Computed values

| Compound | Symmetry | Theory | Result | observed |
|---|---|---|---|---|
| GdCd4O(BO3)3 | Cm | LAK | E_f -2.3 eV per atom | - |
| huebnerite manganese tungsten oxide | - | LAK | K_0 137 GPa | bulk modulus 131 GPa (single crystal, high-pressure single-crystal diffraction of Macavei and Schulz) |
| TiNiSb | F-43m | PBE+U | volume per atom 18 A^3/atom | volume 16.87 Å³/atom (diffraction) |
| CsSbSe2 | P21/c | r2SCAN+D4 | lattice parameter along the a axis 7.702 Å; lattice constant b 10.228 Å; unit-cell parameter c 7.476 Å; beta 102.40 degrees | - |